| Crystal | Space group | Case | Functional | Remark | Result | measured |
|---|---|---|---|---|---|---|
| InGa2AlAs4 | Cm | - | DFT (r2SCAN) | - | volume 24.1 Å³ per atom | - |
| NbLaBa2O6 | No. 148 | biaxial ε∥ = +0.8%, (0001) plane | DFT (PBEsol) | - | static dielectric constant 62.2 | unstrained NbLaBa2O6 (phase not stated): static permittivity 37.4 (ceramic, at 7.2 GHz) |
| ZnPdScY | No. 38 | - | DFT (r2SCAN) | - | density of states within about 0.2 eV of the Fermi level 0.828 states/eV per atom; mean Fermi velocity 3.185 10⁵ m/s; Drude plasma energy (mean over directions) 3.682 eV; resistivity times mean free path, ρλ (mean over directions) 13.83 10⁻¹⁶ Ω m² | - |
| AlGa3InSb5 | No. 160 | biaxially strained by +2% in the (0001) plane, cell otherwise fixed | DFT (PBEsol) | - | lowest optical phonon at the zone centre (negative if imaginary) 29.87 cm⁻¹ | - |
| AlGa2ZnBa | No. 119 | - | DFT (r2SCAN) | - | lattice constant a 4.452 Å; lattice constant c 11.15 Å; density 5.548 g/cm³; mean distance to the nearest neighbour 2.810 Å; shortest distance from Al to its first shell of neighbours 2.657 Å; longest distance from Al to its first shell of neighbours 2.657 Å | - |
| Co3Mn | No. 221 | - | WC | - | magnetic moment 1.63 μB per atom | Co0.75Mn0.25 (alloy, Fm-3m): saturation moment per atom 0.5 μB (magnetisation) |
| TaNb2Ti2Mo | Cmmm | - | hybrid DFT (HSE06) | - | volume 17.2 Å³ per atom | - |
| La4SnP | P4/mmm | - | hybrid DFT (HSE06) | doubtful: it includes the strain energy of another functional's geometry | formation energy -0.82 eV per atom | - |
| MgBe2Sb2 | P-3m1 | - | DFT (PBEsol) | - | calculated band gap 0.00 eV | - |
| Al2CO | No. 166 | - | PET-OMat-S (machine-learned potential) | - | bulk modulus 183 GPa | - |
| Al3InSb4 | No. 156 | biaxial ε∥ = +2%, (11-20) plane | hybrid DFT (HSE06) | - | lattice constant a 4.468 Å; lattice constant c 14.85 Å; density 4.489 g/cm³; mean distance to the nearest neighbour 2.717 Å; shortest distance from In to its first shell of neighbours 2.786 Å; longest distance from In to its first shell of neighbours 2.872 Å | - |
| Ga3PAs2 | No. 44 | - | rMS-RPBEl | - | formation energy -0.36 eV per atom | - |
| Cd2NiRh | No. 123 | - | MACE-MPA-0 (machine-learned potential) | doubtful: it relaxed to a cell whose proportions differ from the given one's by over 8% | formation energy -0.02 eV per atom | - |
| ScInN2 | R-3m | +1.6% biaxial strain in the (0001) plane | DFT (r2SCAN) | - | lattice constant a 3.317 Å; lattice constant c 15.56 Å; density 6.309 g/cm³; mean distance to the nearest neighbour 2.297 Å; shortest distance from Sc to its first shell of neighbours 2.280 Å; longest distance from Sc to its first shell of neighbours 2.280 Å | - |
| Ga2Al3PBi4 | No. 160 | - | DFT (PBEsol) | without LO-TO splitting | highest zone-center phonon 398 cm⁻¹ | - |
| kesterite ZnAg2SiS4 | - | - | DFT (PBEsol) | - | electron effective mass 0.19 electron masses | - |
| Ga2SrTe4 | No. 66 | - | r²SCAN+SOC | - | volume 33.8 Å³ per atom | volume 32.54 Å³/atom (diffraction) |
| Al4YSr | No. 119 | - | DFT-LDA | - | formation energy -0.31 eV per atom | - |
| HgCd3S2Se2 | No. 160 | +1.12% shear, axes [0001] and [11-20] | DFT (PBEsol) | without LO-TO splitting | highest zone-center phonon 277 cm⁻¹ | - |
| W4Zn3CdO16 | No. 3 | biaxial ε∥ = -1%, (100) plane | DFT (r2SCAN) | - | lowest optical phonon at the zone centre (negative if imaginary) 70.10 cm⁻¹; mean electronic relative permittivity 4.833; long-wavelength refractive index (mean over directions) 2.198 | - |
| AuRb3CsBr3 | No. 38 | - | BEEF-vdW | - | energy of mixing from Cs4AuBr3 and Rb4AuBr3 in the Cmmm structure 4.108 meV/atom | - |
| Ag4CaSrS4 | No. 12 | - | SCAN | doubtful: it includes the strain energy of another functional's geometry | formation energy -1.03 eV per atom | - |
| AlSiS | No. 166 | - | HSE06+D3(BJ) | - | calculated band gap 1.54 eV | - |
| CdBaO2 | No. 152 | - | SCAN+rVV10 | - | electron effective mass 0.42 electron masses | - |
| TiFe4S4 | I4/m | - | DFT-LDA | - | magnetic moment 1.16 μB per atom | - |
| AlTi4C2S | No. 187 | - | DFT (PBEsol) | - | formation energy -1.08 eV per atom | - |
| Mg5SSeTe3 | R3m | - | DFT (PBEsol) | - | lowest optical phonon at the zone centre (negative if imaginary) 25.72 cm⁻¹ | - |
| Ca3AsBrCl2 | No. 123 | - | DFT (PBEsol) | - | formation energy -1.99 eV per atom | - |
| Al2Se5 | I4/m | +1% uniaxial strain along [100] | DFT (r2SCAN) | - | lattice constant c 6.391 Å; density 4.173 g/cm³; mean distance to the nearest neighbour 2.453 Å; shortest distance from Se to its first shell of neighbours 2.415 Å; longest distance from Se to its first shell of neighbours 2.682 Å; mean transverse strain 0.043 % | - |
| Ta2B | No. 160 | - | DFT-LDA | - | density of states within about 0.2 eV of the Fermi level 0.638 states/eV per atom | - |
| Ti4CO | No. 10 | - | WC | - | volume 12.4 Å³ per atom | - |
| HgCd5O6 | No. 12 | - | SevenNet-l3i5 (machine-learned potential) | - | lowest optical phonon at the zone centre (negative if imaginary) 78.88 cm⁻¹ | - |